DFT results

Task: estimate the TPSS result for Cd4HfO8Sn (P2/m) (at 5 GPa).
Answer: average electron effective mass 0.20 m₀

Q: What does rev-vdW-DF2 give for P-Cu2S4W (-1.5% biaxial strain in the (001) plane)?
A: The energy relative to the unstrained structure is 4.153 meV atom⁻¹ and the mean in-plane stress σ_∥ (positive = tensile) is -1.869 GPa.

Task: estimate the r²SCAN result for BaO6SrZr2 (Amm2) (started as Cm).
Answer: ΔE relative to Amm2 0.00 meV atom⁻¹

Q: What does r²SCAN give for CuSe (P42/mmc)?
A: The density of states within about 0.2 eV of the Fermi energy is 0.359 states/eV per atom and the average Fermi velocity is 7.214 10⁵ m/s.

Task: estimate the GGA-PBEsol result for Co3Fe4Rh (P4/mmm) (-3.6% biaxial strain in the (001) plane).
Answer: net magnetization 2.1 Bohr magnetons per atom

Task: estimate the MACE-MPA-0 (machine-learned potential) result for TaW2 (Fmmm) (-1.2% uniaxial strain along [001]).
Answer: energy relative to the unstrained structure 2.262 meV atom⁻¹ and tension-positive uniaxial stress -3.607 GPa

Task: estimate the r2SCAN+D3(BJ)+SOC result for Mg4SSe3 (R3m).
Answer: volume per atom 25 Å^3/atom

Q: What does HSE06@PBE give for AsHLi4 (I41/a)?
A: The theoretical E_g (direct) is 2.051 eV.

Q: What does GGA-PBEsol give for GeSiS4 (I-4)?
A: The volume per atom is 23 Å^3/atom.

Q: What does LDA give for Sb2Te3 (R-3m)?
A: The volume per atom is 31 Å^3/atom.
In the lab, Sb2Te3 (R-3m) shows a volume of 31.97 Å³/atom (302 K, diffraction).

Q: What does PET-MAD-S 1.6 (machine-learned potential) give for lonsdaleite (C)?
A: The volume per atom is 6 Å^3/atom.
Experimentally, it has a volume of 5.56 Å³/atom (diffraction).

Q: What does GGA-PBEsol give for As3HSr5 (P63/mcm)?
A: The formation energy from the elements is -1.1 eV/atom.

Q: What does PET-OMat-S (machine-learned potential) give for Li3Co2NiO6 (C2/m)?
A: The shear modulus (VRH average) is 63.08 GPa, the E_Hill is 161.4 GPa, the Voigt-Reuss-Hill Poisson ratio ν_VRH is 0.279, the polycrystalline longitudinal sound velocity is 6.510 km/s, the transverse acoustic velocity v_T in polycrystalline form is 3.605 km/s and the θ_D from the mean sound velocity is 589.0 K.

Task: estimate the r²SCAN result for AgAlCd2Te4 (Amm2).
Answer: theoretical band gap E_g 0.6 eV

Task: estimate the PW91 result for Au3Bi2PtSn2 (P3m1) (at 1 GPa).
Answer: DOS at the Fermi level 0.434 states/eV per atom

Q: What does GGA-PBEsol give for O6Pb2SnTi (R3m)?
A: The average electron effective mass is 0.84 m₀.

Q: What does r2SCAN+rVV10 give for InMn2NaSe4 (I-42m)?
A: The average electron effective mass is 0.35 m₀.

Task: estimate the GGA-PBE result for spinel CdCr2S4 (+1% biaxial strain in the (001) plane, other dimensions held).
Answer: avg. NN distance r_NN 2.449 Å, shortest Cr nearest-neighbour distance 2.433 Å and longest Cr bond length in the first coordination shell 2.440 Å

Task: estimate the MACE-MPA-0 (machine-learned potential) result for Al4RhRu3 (P4/mmm) (P4/mmm order with 50% unlike pairs).
Answer: total-energy difference E − E(ordered Im-3m) 4.170 meV atom⁻¹

Q: What does PBE+D4 give for ClHK6S2 (C2) (remark: doubtful: it includes the strain energy of another functional's geometry)?
A: The formation energy from the elements is -0.9 eV/atom.

Q: What does GGA-PBEsol give for Al2InN3 (I-4m2)?
A: The lowest zone-center optical phonon frequency (negative if imaginary) is 156.6 1/cm.

Task: estimate the HSE result for Hg2STe (P3m1) (+1% biaxial strain in the (0001) plane, other dimensions held).
Answer: theoretical band gap E_g 0.0 eV

Task: estimate the GGA-PBE result for fluorite-type F2Sr.
Answer: cell parameter a 5.857 Å, density 4.153 g/cc, avg. NN distance r_NN 2.536 Å, shortest F nearest-neighbour distance 2.536 Å and longest F bond length in the first coordination shell 2.536 Å
Experimentally, it has a = 5.78 Å and a density of 4.24 g/cm³ (fluorite).

Task: estimate the PBE+D3(BJ) result for AlInO3 (R3c) (+1.5% biaxial strain in the (0001) plane).
Answer: average electron effective mass 0.26 m₀